[HSE03] Ga₂InB₂P₅ [I4̄m2, No. 119]: theoretical smallest direct gap = 0.999 eV
[PBE+D3(BJ)] ordered Bi₂S₁.₅Te₁.₅ [R3m, No. 160], +1% biaxial strain parallel to (0001), zero out-of-plane strain: theoretical smallest direct gap = 0.301 eV; vs measured: unstrained Bi2S1.5Te1.5 (alloy, R-3m): band gap 0.2 eV (ARPES at 10-80 K)